First-principles data

Within MACE-MPA-0 (machine-learned potential), ZnIrBa$_2$N (P4/mmm) is found to have a G$_{Hill}$ of 18.18 GPa, a Hill-averaged Young's modulus of 47.54 GPa, a C$_{11}$ of 59.58 GPa, a C$_{12}$ of 13.92 GPa, a C$_{13}$ of 23.27 GPa and a C$_{33}$ of 179.5 GPa. Within DFT-LDA, Sn$_2$Pd (Fm$\bar{3}$m) (remark: doubtful) is found to have a density of states within about 0.4 eV of the Fermi energy of 0.402 states/eV per atom. Within SCAN, Ni$_2$HfSi$_2$ (I4/mmm) (remark: doubtful: it includes the strain energy of another functional's geometry) is found to have a formation energy of -0.78 eV per atom. CdAu2GeS2Se2 (C2) was studied in r²SCAN, where its atomic volume equals 25.5 Å³/atom. Within MACE-MPA-0 (machine-learned potential), Ba2Co3S5 (Cmmm) (remark: not the ground state; doubtful: it relaxed to a cell whose proportions differ from the given one's by over 8%) is found to have a lowest zone-centre optic mode frequency (negative when imaginary) of -35.71 cm^-1. ScYRb$_2$S$_4$ (P$\bar{3}$m1) (lattice parameters set to Cs$_2$YScS$_4$ values) was studied in HSE, where its calculated direct band gap equals 3.519 eV. Sn$_8$Mg (I4/mmm) (lattice parameters set to MgIn$_8$ values) was studied in HSE (remark: doubtful), where its density of states within about 0.2 eV of the Fermi energy equals 0.497 states/eV per atom. AlHgSI (P3m1) was studied in SOGGA (remark: doubtful: differences from other cells or methods may come from unequal k-meshes, smearings or other settings), where its mean electronic dielectric constant ε$_∞$ equals 6.477. Within r²SCAN, tetragonal yttrium oxyfluoride is found to have a lowest zone-centre optic mode frequency (negative when imaginary) of 135.6 cm^-1, a mean electronic dielectric constant ε$_∞$ of 3.207, a zero-frequency electronic refractive index (directional average) of 1.791 and a birefringence Δn (n$_e$ − n$_o$) of -0.122. As measured, YOF (P4/nmm) has a refractive index of 1.728 (tetragonal, at 589 nm, middle principal value). AgRb$_5$O$_2$Te (P4/mmm) was studied in AM05, where its calculated E$_{gap}$ equals 1.35 eV. Within GGA-PBEsol, SiGeN$_2$O (P1) is found to have a lowest zone-centre optic mode frequency (negative when imaginary) of 142.0 cm^-1. Within PET-MAD-S 1.6 (machine-learned potential), Mg2AgSb (Fm-3m) is found to have an atomic volume of 21.0 Å³/atom. Within r2SCAN+D3(BJ), ScSeF (C2/m) ((001) biaxial strain, ε = +1.5%) is found to have an E$_{strained}$ − E$_{unstrained}$ of 3.202 meV per atom and a direction-averaged in-plane stress σ$_{ip}$ (positive for tension) of 1.923 GPa. MgSnPAs (I212121) was studied in GLLB-SC, where its electron band mass equals 0.14 m₀. Within GGA-PBEsol, ScPtCo2 (P4/mmm) (at 10 GPa) (remark: doubtful: it relaxed to a cell whose proportions differ from the given one's by over 8%) is found to have an atomic volume of 12.8 Å³/atom. Within r²SCAN, AgPd$_3$Ta$_2$ (P4mm) is found to have a ρ$_{0λ}$ along c of 40.37 10⁻¹⁶ Ω m². TaNaK$_2$O$_8$ (I$\bar{4}$2m) was studied in MACE-MPA-0+D3(BJ) (machine-learned potential) (remark: doubtful: it relaxed to a cell whose proportions differ from the given one's by over 8%), where its bulk modulus B equals 38 GPa. Within GGA-PBEsol, PbAl$_4$ (I4/m) is found to have an atomic volume of 19.7 Å³/atom. Within r²SCAN, potassium tetrathiophosphate (I$\bar{4}$3m) is found to have an orientationally averaged effective hole mass (harmonic average) of 1.403 m₀. GaCuHf$_2$ (Amm2) was studied in r²SCAN, where its density of states within about 0.2 eV of the Fermi energy equals 0.784 states/eV per atom, its average v$_F$ equals 3.736 10⁵ m/s, its isotropically averaged Drude plasma energy equals 4.422 eV and its (ρλ)_avg over directions equals 11.07 10⁻¹⁶ Ω m². Within GGA-PBEsol, HgLaAsO (P4/nmm) (remark: doubtful: the gap is so narrow that the bands may be crossed or inverted) is found to have a calculated direct band gap of 0.132 eV. Within GGA-PBEsol, europium dicarbide (I4/mmm) ((001) biaxial strain, ε = +2%) is found to have a lowest zone-centre optic mode frequency (negative when imaginary) of 218.1 cm^-1. PbSb2O6 (C2/m) was studied in GW (G₀W₀@r2SCAN), where its calculated direct band gap equals 4.294 eV. Within GGA-PBEsol, SnPt$_5$Si (P4/mmm) is found to have a formation energy of -0.57 eV per atom. Within HSE, La$_2$LiO$_3$H (Immm) is found to have a calculated E$_{gap}$ of 3.15 eV. Within DFT-LDA, La2MgZnN (P4/mmm) is found to have an atomic volume of 21.3 Å³/atom. Y2Ir3Cu (R-3m) was studied in GGA-PBEsol, where its C$_{33}$ equals 293.6 GPa, its C$_{44}$ equals 60.59 GPa, its isotropically averaged Drude plasma energy equals 3.997 eV, its basal-plane Drude plasma energy ħω_p equals 4.004 eV, its Drude plasma frequency for light polarized along c equals 3.984 eV and its (ρλ)_avg over directions equals 11.82 10⁻¹⁶ Ω m². InScSe$_2$O$_6$F$_2$ (Pm) was studied in r²SCAN, where its lowest zone-centre optic mode frequency (negative when imaginary) equals 59.99 cm^-1, its mean electronic dielectric constant ε$_∞$ equals 3.157 and its zero-frequency electronic refractive index (directional average) equals 1.777. Within r2SCAN+SOC, Al$_5$P$_2$AsBi$_2$ (C2) is found to have an orientationally averaged effective hole mass (harmonic average) of 0.237 m₀. Within PET-OMAD-S (machine-learned potential), Cd$_3$ZnS$_2$Te$_2$ (Fmm2) is found to have an atomic volume of 27.6 Å³/atom. Within AFQMC, magnesium boron nitride (P4/mmm) (relaxed from Pmmm) is found to have an atomization energy per atom of 4.568 eV per atom. iron chromium sulfide (C2/m) (P = 3 GPa) was studied in PET-OMat-S (machine-learned potential), where its atomic volume equals 14.0 Å³/atom. In experiments on FeCr2S4 (Fd-3m) at ambient pressure, the volume is 17.83 Å³/atom (diffraction).